| compound | symmetry | system | theory | remark | result | lab value |
|---|---|---|---|---|---|---|
| theta-TaN | P-6m2 | -1.5% biaxial strain in the (0001) plane | SevenNet-0 (machine-learned potential) | - | volume 10.7 Å³/atom | unstrained TaN (P-6m2): volume 10.78 Å³/atom (diffraction) |
| monoclinic titanium chromium sulfide (Ti3Cr3S) | Cm, No. 8 | under biaxial strain of +0.8% in the (010) plane | DFT (LDA) | - | lattice constant a 4.883 Å; lattice constant b 7.577 Å; lattice constant c 5.034 Å; density 5.922 g/cm³; mean distance to the nearest neighbour 2.283 Å; shortest distance from Ti to its first shell of neighbours 2.373 Å | - |
| hexagonal Ga2TeSe | P-6m2, No. 187 | ordering with P-6m2 symmetry, 5% of pairs unlike | r2SCAN+rVV10 | doubtful: it includes the strain energy of another functional's geometry | energy relative to the P-6m2 order with 30% unlike pairs 0.069 meV/atom | - |
| trigonal Ga3Al3PAs5 | P3m1, No. 156 | - | DFT (LDA) | - | hole mass (harmonic mean over directions) 0.190 m_e | - |
| rhombohedral LuTaP2Cl2 | R-3m, No. 166 | P = 6 GPa | DFT-PBE | - | lattice constant a 4.735 Å; lattice constant c 17.19 Å; density 7.296 g/cm³; mean distance to the nearest neighbour 2.564 Å; mean distance from the Lu site to its 8 nearest neighbours 2.771 Å | - |
| cubic lithium aluminum cobalt selenide (LiAlCo4Se8) | F-43m, No. 216 | - | hybrid DFT (HSE06) | - | theoretical band gap 1.19 eV | - |
| body-centered cubic silver | - | - | WC | - | density of states within about 0.2 eV of the Fermi level 0.279 states/eV per atom; mean Fermi velocity 13.76 10⁵ m/s | - |
| rhombohedral nickel oxide (NiO) | R-3m, No. 166 | under biaxial strain of +3% in the (11-20) plane | WC | - | magnetic moment 0.00 μB/atom | - |
| NbTa2Al6 | C222 | - | DFT (r2SCAN) | - | theoretical band gap 0.00 eV | - |
| SnPb5Si2 | P3m1 | at 1.5 GPa | PET-MAD-S 1.6 (machine-learned potential) | - | volume 33.7 Å³/atom | - |
| orthorhombic magnesium hafnium oxide (MgHf2O5) | Cmcm, No. 63 | at the lattice parameters of MgTi2O5 | DFT (r2SCAN) | - | mean distance to the nearest neighbour 1.920 Å; mean distance from the Hf site to its 6 nearest neighbours 2.011 Å | - |
| tetragonal yttrium scandium indium nitride (YSc2InN4) | I4/mmm, No. 139 | - | DFT (r2SCAN) | - | density 5.763 g/cm³; mean distance to the nearest neighbour 2.310 Å; lattice constant a 4.667 Å; lattice constant c 9.250 Å; mean distance from the In site to its 6 nearest neighbours 2.323 Å | - |
| trigonal indium scandium aluminum nitride (InScAl2N4) | P3m1, No. 156 | under biaxial strain of +2% in the (10-10) plane | hybrid DFT (HSE06) | doubtful: it includes the strain energy of another functional's geometry | energy relative to the unstrained cell 18.63 meV/atom | - |
| Al4PAs3 | Amm2 | - | DFT-PBEsol | - | electron effective mass 0.30 m_e | - |
| rhombohedral IrCoNiPdSi8 | R3m, No. 160 | - | r2SCAN+rVV10 | - | density of states within about 0.4 eV of the Fermi level 0.190 states/eV per atom | - |
| BiScAl2O6 | P21/c | - | PBE0+D3(BJ) | - | theoretical band gap 3.68 eV | - |